Computed values

According to r2SCAN, cubic RbMgF₃ has a valence-band separation Ev1 − Ev2 of 0.00 eV.
According to r2SCAN, Y₆AuC₃ (#11) has an electron occupation of the 4d subshell per yttrium atom of 1.9, an electron occupation of the 5d subshell per gold atom of 9.6, a mean energy of the filled gold 5d states measured from the Fermi level of -4.84 eV, an electron occupation of the 2p subshell per carbon atom of 3.4 and a mean energy of the filled carbon 2p states measured from the Fermi level of -1.99 eV.
At the r2SCAN+rVV10 level, BaYCuTe2Se (Cmcm) shows a Cu–Se nearest-neighbor distance of 2.54 angstrom, a Cu–Te nearest-neighbor distance of 2.62 angstrom, an Y–Se nearest-neighbor distance of 2.86 angstrom and a Ba–Se nearest-neighbor distance of 3.29 angstrom.
According to r2SCAN, Ni12Sn3As (P4/mmm) has a formation energy per atom of -0.13 eV per atom.
At the r2SCAN level, Cu₂AuAl (#123) shows a Cu 3d projected DOS at the Fermi level (states/eV per Cu atom) of 0.098, an Au 5d projected DOS at the Fermi level (states/eV per Au atom) of 0.091 and an Al 3p projected DOS at the Fermi level (states/eV per Al atom) of 0.48.
At the HSE06 level, BaPtS₂ (#63) shows a computed band gap of 0.90 eV.
At the r2SCAN level, FrCuF₄ (#127) shows an E_above_hull of 0.0 meV atom⁻¹, a mass density of 5.78 g cm⁻³ and a formation energy with SOC of -2.160 eV per atom.
At the r2SCAN+SOC level, NaSnP (#156) shows a r2SCAN band gap with spin-orbit coupling of 0.90 eV. Experiment gives NaSnP (P63mc) a band gap of 0.95 eV (powder, diffuse reflectance).
At the r2SCAN level, Mg₆In₂N (#123) shows a colour parameter L* of 85, a CIELAB red-green coordinate a* of -4, a CIELAB b* of 1 and a C*ab of 4.
According to r2SCAN, Ba₃Au₂Al₃ (#63) has a density of states at the Fermi level with spin-orbit coupling of 0.61 per eV per atom.
According to r2SCAN+rVV10, FrYbCuS3 (Cmcm) has a Bader volume averaged over Fr sites of 39.3 Å³, a Bader volume averaged over Yb sites of 14.1 Å³, a Bader volume averaged over Cu sites of 12.9 Å³ and a Bader volume averaged over S sites of 29.9 Å³.
At the r2SCAN level, ScFeSi (#62) shows a C11 of 203 GPa, a C12 of 97.2 GPa, a C13 of 50.7 GPa, a C22 of 138 GPa, a C23 of 80.8 GPa and a C33 of 207 GPa.
At the HSE06 level, In₂TeSe₂ (#109) shows a computed smallest direct band-gap energy Eg,dir of 2.20 eV, a computed energy gap including spin-orbit interaction of 2.02 eV and a computed min. direct gap (incl. SOC) of 2.02 eV.
At the r2SCAN level, Nd₃RuO₇ (#38) shows an EFG Vzz (Ru) of 8.22 ×10²¹ V/m², an electric field gradient asymmetry η at the ruthenium nucleus of 0.07, a magnitude of the Ru quadrupole coupling constant of 91.4 MHz and a highest Ru NQR frequency of 27.4 MHz.
According to r2SCAN, Zr₂IrZn (#11) has a density of states at the Fermi level with spin-orbit coupling of 0.43 per eV per atom and a cohesive energy including spin-orbit coupling of 5.45 eV per atom.
According to r2SCAN, Y₈CN₃S₃ (#166) has a shear modulus G of 75.0 GPa, an elastic modulus of 184 GPa, a transverse contraction ratio of 0.23, a mass density of 5.07 g cm⁻³, a bulk modulus of elasticity of 112 GPa and a universal elastic anisotropy index of 0.09.
According to r2SCAN, Pt3GeBi2 (Cmcm) has a C11 of 138 GPa, a C12 of 106 GPa, a C13 of 87.2 GPa, a C22 of 178 GPa, a C23 of 108 GPa and a C33 of 235 GPa.
At the r2SCAN level, Ag₂UV₂Se₆ (#12) shows a volume per atom of 23.1 Å³/atom.
According to r2SCAN, Ca₂Mg₃Au₉ (#21) has a density of electronic states at εF of 0.25 per eV per atom.
At the r2SCAN level, Sc₄Au₃Zn (#166) shows a volume per atom of 19.2 Å³/atom.
At the r2SCAN level, Sr₂Zn₃InGe₄ (#115) shows a bulk elastic modulus of 60 GPa.
According to r2SCAN, CsNaAgF6 (C2) has an electron effective mass along an axis tilted 2 degrees from [101] of 10 m_0.
According to r2SCAN shifted to the HSE06 gap, NaLi2Cl3 (I4/mmm) has a refractive index n (λ → ∞) of 1.66, an optical dielectric constant of 2.74, a refractive index n (λ = 589 nm) of 1.68, a long-wavelength refractive-index anisotropy of 0.001, a Δn(589 nm) of 0.001 and a νd of 50.
At the r2SCAN+U level, Sr₂MnO₄ (#14) shows a C11 of 118 GPa, a C12 of 47.7 GPa, a C13 of 59.6 GPa, a C22 of 182 GPa, a C23 of 60.3 GPa and a C33 of 111 GPa.
According to r2SCAN+rVV10, ordered K₀.₆₂₅Na₀.₃₇₅Cl (#166) has a Na–Cl nearest-neighbor distance of 2.88 angstrom and a K–Cl nearest-neighbor distance of 3.00 angstrom.
According to r2SCAN, MgCN₂ (#122) has an EFG Vzz (Mg) of -0.98 ×10²¹ V/m², an electric field gradient asymmetry η at the magnesium nucleus of 0.47, a magnitude of the Mg quadrupole coupling constant of 4.71 MHz, a highest Mg NQR frequency of 1.36 MHz, an EFG Vzz (C) of -4.36 ×10²¹ V/m² and an electric field gradient asymmetry η at the carbon nucleus of 0.07.
At the HSE06 level, Ca₃BCNCl₂ (#62) shows a computed band gap of 3.08 eV.
At the r2SCAN+rVV10 level, CrSbTe₃ (#62) shows a bulk/shear modulus ratio of 1.74, a P-wave velocity VP of 3.05 km/s, a sound velocity vT (shear mode) of 1.74 km/s, an average sound speed v_avg of 1.93 km/s, a Debye temperature (ΘD) of 187 K and an amorphous limit of the lattice thermal conductivity of 0.38 W/m·K.
According to r2SCAN, TaNb2Tc3 (P4/mmm) has a bare conduction-electron plasma energy Ep of 5.62 eV, a minimum unscreened plasma energy over polarizations of 5.39 eV, an energy of the lowest plasmon mode of 10.94 eV, a percentage of solar radiation absorbed by an opaque slab of 40 %, a fraction of daylight transmitted by a 10-nm-thick film of 10 % and a spectral width of the indefinite-permittivity range of 0.00 eV.
According to HSE06, CeCrF₅ (#15) has a computed band gap of 3.77 eV.
At the r2SCAN+U level, Rb₂NiPdCl₆ (#225) shows an electron occupation of the 3p subshell per chlorine atom of 5.6 and a barycentre of the filled part of the Cl 3p band referenced to the valence band edge Ev of -2.11 eV.
At the r2SCAN level, NaCaYCdF8 (I-4m2) shows an EFG Vzz (F) of 2.54 ×10²¹ V/m² and an electric field gradient asymmetry η at the fluorine nucleus of 0.94.